YIn3N4 (P-43m) was studied in rSCAN, where its volume per atom equals 16 Å³/atom.
InGaSTe (P-3m1) ((0001)-plane biaxial strain: -1%) was studied in rVV10, where its strain energy equals 1.273 meV atom⁻¹ and its mean biaxial stress (tension positive) equals -0.695 GPa.
La3P2Te (Immm) was studied in HSE, where its average DOS within approximately ±0.2 eV of the Fermi level equals 0.267 states/eV per atom, its polycrystalline shear modulus in the Voigt-Reuss-Hill approximation equals 42.60 GPa, its aggregate Young's modulus Y (VRH) equals 106.5 GPa, its Hill-averaged Poisson ratio equals 0.250, its longitudinal wave velocity of the polycrystalline aggregate equals 4.740 km/s and its polycrystalline transverse sound velocity equals 2.736 km/s.
Within SevenNet-l3i5 (machine-learned potential), BaWF6 (Fm-3m) (uniaxially strained by -1% along [001]) is found to have a volume per atom of 24 Å³/atom.
Within LDA, Cd2HgO3 (R-3m) (remark: doubtful: it includes the strain energy of another functional's geometry) is found to have a ΔEf of -1.0 eV per atom.
Within EAM (force field), TiFe4Pd (F-43m) is found to have a polycrystalline shear modulus in the Voigt-Reuss-Hill approximation of 79.78 GPa, an aggregate Young's modulus Y (VRH) of 210.3 GPa, a C11 of 283.7 GPa, a C12 of 146.8 GPa, a C44 of 88.38 GPa and a Hill-averaged Poisson ratio of 0.318.
Within HSE, Ru2Al3 (I4/mmm) is found to have a volume per atom of 13 Å³/atom.
Within HSE, Al5P4As (I-4m2) (-1.2% uniaxial strain along [100]) is found to have a calculated smallest valence-to-conduction band gap at the same k-point of 2.289 eV.
Within LDA, zircon-type BTaO4 is found to have a volume per atom of 9 Å³/atom. In experiments on it, the volume is 8.82 Å³/atom (diffraction).
La3CuNi (Cmcm) was studied in r²SCAN, where its average DOS within approximately ±0.4 eV of the Fermi level equals 1.048 states/eV per atom and its largest normal-mode wavenumber at the simulation cell's Brillouin-zone center equals 118.1 cm^-1.
Within HSE, PbVAsO6 (P312) is found to have a ΔEf of -1.7 eV per atom.
Within r²SCAN, TiCoPtGa (I-4m2) (at 4 GPa) is found to have a cell length a of 3.855 angstrom, a lattice constant c of 7.155 angstrom, a D_calc of 11.61 g cm⁻³, an average nearest-neighbour interatomic distance of 2.630 angstrom, a minimum first-shell distance around Ga of 2.630 angstrom and a maximum distance from Ga to its first-shell neighbors of 2.726 angstrom.
Hf2SnS3Se3 (R3) (keeping the Hf2TiS3Se3 lattice) was studied in HSE, where its calculated bandgap energy equals 0.9 eV.
Cd2HgZnSTe3 (Amm2) was studied in PET-OMat-S (machine-learned potential), where its volume per atom equals 32 Å³/atom.
Within MS1, aluminium (Cmcm) is found to have a calculated bandgap energy of 0.0 eV. As measured, Al (phase not stated) has a band gap of 0 eV (a metal, no gap).
Within SevenNet-l3i5 (machine-learned potential), BaLaZn2Si2 (P-3m1) ((0001)-plane biaxial strain: +1%) is found to have a strain energy of 1.480 meV atom⁻¹ and a mean biaxial stress (tension positive) of 0.946 GPa.